Simulation summary

Within LC-ωPBE, a P dopant on a N site (P<sub>N</sub>) in tungsten dinitride (WN<sub>2</sub>) [Fd-3m] (substitution level 1/16) is found to have a calculated largest energy gap near the Fermi level of 4.564 eV and a calculated ε(lowest unoccupied) − ε(highest occupied) of 4.564 eV.

A Zn dopant on an In site (Zn<sub>In</sub>) (site 2 of 3) in ordered In<sub>0.5</sub>Ga<sub>0.5</sub>N [Pm] (substitution level 1/6) was studied in PBEsol, where its calculated largest energy gap near the Fermi level equals 0.368 eV and its calculated ε(lowest unoccupied) − ε(highest occupied) equals 0.000 eV. As measured, In0.5Ga0.5N (alloy, wurtzite, P63mc) has a band gap of 1.75 eV (film, 295 K, optical absorption).

Within r2SCAN+D3(BJ), N substituting for O in BeCdO2 [I-42d] (3.12% N) is found to have a calculated largest energy gap near the Fermi level of 1.042 eV and a calculated ε(lowest unoccupied) − ε(highest occupied) of 1.042 eV.

B<sub>2</sub>CuO<sub>6</sub>Sn [P-1] was studied in B1WC (remark: doubtful), where its calculated largest energy gap near the Fermi level equals 3.003 eV.

magnesium tetraboride (MgB<sub>4</sub>) [Pnma] was studied in evGW0@r2SCAN, where its calculated largest energy gap near the Fermi level equals 0.728 eV and its calculated ε(lowest unoccupied) − ε(highest occupied) equals 0.728 eV.

A Ga dopant on an Al site (Ga<sub>Al</sub>) in magnesium aluminate (MgAl<sub>2</sub>O<sub>4</sub>) [Cmcm] (substitution level 1/20) was studied in optB88-vdW, where its calculated largest energy gap near the Fermi level equals 5.189 eV and its calculated ε(lowest unoccupied) − ε(highest occupied) equals 5.189 eV.

Within HSE06, neutral H in an interstitial position (H<sub>i</sub>) in Cr<sub>2</sub>O<sub>6</sub>ScV [R3] (40 atoms/cell) (remark: doubtful) is found to have a calculated largest energy gap near the Fermi level of 1.784 eV.

A Cu dopant on a Fe site (Cu<sub>Fe</sub>) in B<sub>4</sub>FeO<sub>7</sub> [Cmcm] (substitution level 1/4) was studied in r2SCAN, where its calculated largest energy gap near the Fermi level equals 1.162 eV and its calculated ε(lowest unoccupied) − ε(highest occupied) equals 0.000 eV.

MgN<sub>4</sub>Ta<sub>2</sub> [Cmcm] was studied in r2SCAN+D3(BJ)-ATM, where its calculated largest energy gap near the Fermi level equals 0.777 eV and its calculated ε(lowest unoccupied) − ε(highest occupied) equals 0.777 eV.

Within PBEsol, CN<sub>4</sub>Si<sub>2</sub> [Pc] (remark: doubtful: it relaxed to a cell whose proportions differ from the given one's by over 8%) is found to have a calculated largest energy gap near the Fermi level of 4.290 eV and a calculated ε(lowest unoccupied) − ε(highest occupied) of 4.290 eV.

S substituting for N in Ga6NP2As3 [Pm] (1 in 4) was studied in HSE06, where its calculated largest energy gap near the Fermi level equals 0.271 eV and its calculated ε(lowest unoccupied) − ε(highest occupied) equals 0.000 eV.

Within HSE12s, a Hg dopant on a Cd site (Hg<sub>Cd</sub>) (site 4 of 4) in ordered Cd<sub>0.8</sub>Zn<sub>0.2</sub>S<sub>0.8</sub>Se<sub>0.2</sub> [Imm2] (substitution level 1/12) is found to have a calculated largest energy gap near the Fermi level of 1.944 eV and a calculated ε(lowest unoccupied) − ε(highest occupied) of 1.944 eV.